As measured, Si3N4 (phase not stated) has a static permittivity of 7 (298 K). GGA-PBE gives willemite-II Si3N4 a static k value of 9.5.

GGA-PBE gives Hf3ZrO8 [P1, no. 1] ((001) plane strained biaxially by -1.5%) a cell volume per atom of 11.1 Å³/atom.

GGA-PBE gives MoCr2Tl12 [Cm] a lattice parameter along the a axis of 5.884 Å, a unit-cell parameter b of 24.36 Å, a lattice parameter c of 5.920 Å and an angle β between the conventional lattice vectors a and c of 108.0 deg.

As measured, Si (Ia-3) has a Debye temperature of 517 K (polycrystal, calorimetric, low-temperature heat capacity). GGA-PBEsol predicts that BC8 Si (remark: doubtful) has a Debye temperature from elastic wave velocities of 611.4 K.